{"formula": "Mg3CdHf4Co6", "sg": "Pm", "xc": "vdW-DF2", "density of states within about 0.4 eV of the Fermi energy [states/eV per atom]": 0.852}
{"formula": "HfIr₅Al₄", "sg": "P4/mmm", "case": "uniaxially strained by +2.25% along [001]", "xc": "r2SCAN", "average lateral strain [%]": -0.664}
{"formula": "ReRh₅Ni₂", "sg": "I4/mmm", "xc": "v2-sregTM", "net magnetic moment μ [Bohr magnetons per atom]": 0.2}
{"formula": "VRh", "sg": "Pmma", "xc": "TPSS", "remark": "doubtful: it includes the strain energy of another functional's geometry", "E_f [eV/atom]": -0.3}
{"formula": "Mg2Lu3In", "sg": "Cmmm", "xc": "r2SCAN", "density of states within about 0.2 eV of the Fermi energy [states/eV per atom]": 0.698}
{"formula": "Ti₃Pb₅", "sg": "Pmmm", "xc": "LDA", "density of states within about 0.2 eV of the Fermi energy [states/eV per atom]": 0.695}
{"formula": "SbAl₄BAs₆", "sg": "P3m1", "xc": "PBEsol", "remark": "without LO-TO splitting", "highest Γ-point phonon frequency [cm-1]": 567}
{"formula": "Cs4Rb2SbP", "sg": "P-6m2", "xc": "r2SCAN", "computed energy band gap [eV]": 0.3}
{"formula": "SnSi₆C₃Ge₄", "sg": "Cm", "xc": "PBEsol", "atomic volume [A^3/atom]": 16}
{"formula": "Fe₅RhPt₂", "sg": "I4/mmm", "case": "(001) plane strained biaxially by +2%", "xc": "r2SCAN", "net magnetic moment μ [Bohr magnetons per atom]": 2.1}
{"formula": "NbSi2", "sg": "P6/mmm", "xc": "PET-OMat-S (machine-learned potential)", "atomic volume [A^3/atom]": 15, "experiment": "NbSi2 (P6222): volume 14.60 Å³/atom (diffraction)"}
{"formula": "Al₃TeSe₂", "sg": "C2/m", "xc": "r²SCAN+D3(BJ)", "hole eff. mass (directional harmonic avg.) [m_e]": 1.403}
{"formula": "CoPt", "sg": "P3̄m1", "case": "(0001) plane strained biaxially by +0.5%", "xc": "PBEsol", "atomic volume [A^3/atom]": 13, "experiment": "unstrained CoPt (P4/mmm): volume 13.34 Å³/atom (diffraction)"}
{"formula": "CsBaP", "sg": "F4̄3m", "xc": "PBEsol", "computed energy band gap [eV]": 0.9}
{"formula": "Mg₇MnO₈", "sg": "P4/mmm", "case": "uniaxially strained by +1% along [110]", "xc": "r2SCAN", "net magnetic moment μ [Bohr magnetons per atom]": 0.3}
{"formula": "MoAu7", "sg": "P-6m2", "xc": "PBEsol+SOC", "density of states within about 0.2 eV of the Fermi energy [states/eV per atom]": 0.674}